Calculated properties

Calculations on niobium zirconium nitride (Nb2Zr2N3) in I4/mmm, no. 139 with LDA (VWN) yield a density of states within about 0.2 eV of the Fermi level of 0.479 states/eV per atom.

Calculations on scandium gallium aluminum nitride (ScGaAlN3) in P3m1, no. 156 with PBEsol (remark: without LO-TO splitting) yield a top optical phonon of 701 cm-1.

Calculations on Zn2Pb2As3P in R3m, no. 160 with PET-MAD-S 1.6 (machine-learned potential) (remark: without LO-TO splitting) yield a top optical phonon of 293 cm-1.

Calculations on PdPtGeSi in Pm, no. 6 (+2% equibiaxial strain in (001), other strain components zero) with PBEsol yield a mean distance to the nearest neighbour of 2.462 Å, a shortest distance from Pt to its first shell of neighbours of 2.429 Å and a longest distance from Pt to its first shell of neighbours of 2.994 Å.

With r2SCAN, we obtain for rubidium potassium chromium fluoride (RbK2CrF6) in Fm-3m, no. 225 a largest spin moment on one atom of 2.870 μB.

Calculations on TaTe4 in P4/mcc with PET-OMAD-S (machine-learned potential) yield an elastic constant C44 of 12.48 GPa.

Experimentally, GeO2 (rutile, P42/mnm) has a bulk modulus of 258 GPa (K' fixed at 7). With PBE, we obtain for cristobalite-type GeO2 in P41212, no. 92 a bulk modulus of 20 GPa.

With PBEsol, we obtain for NaCl-type MgTe a shear modulus (Hill average) of 33.21 GPa, a Young's modulus (Hill average) of 81.64 GPa and an energy relative to the wurtzite structure of -1.89 meV/atom.

Calculations on a 2D sheet of Bi2ScIn3Sb2Te12 (strained +3% along both in-plane axes) with r²SCAN+rVV10 yield an ionization energy of 5.48 eV.

As measured, MgCuSn (F-43m) has a = 6.224 Å (diffraction). Calculations on half-Heusler MgCuSn with PBE yield a lattice constant a of 6.247 Å, a density of 5.627 g/cm³ and a mean distance to the nearest neighbour of 2.705 Å.

With PBE, we obtain for Zr2CrB2 in P4/mbm (on the lattice of Nb2CrB2) a theoretical band gap of 0.00 eV.

Calculations on Cd2Hg2S3Se in Cm, no. 8 with Stillinger-Weber (force field) yield a bulk modulus of 61 GPa.

Calculations on GaGe2SbTe5 in P3m1, no. 156 (ε_biax = -0.75% in the (0001) plane) with PBE yield a density of states within about 0.2 eV of the Fermi level of 0.312 states/eV per atom.

Calculations on Ca4NSbBr2 in I-4m2, no. 119 (2 GPa) with revPBE+D3(BJ) yield a volume of 24.7 Å³/atom.

Calculations on intermetallic Ru2PtAg in P3m1, no. 156 (12 GPa) with LDA yield a density of states within about 0.4 eV of the Fermi level of 0.636 states/eV per atom.

With PBEsol, we obtain for MgB2Si2 in Pnnm, no. 58 a volume of 13.6 Å³/atom.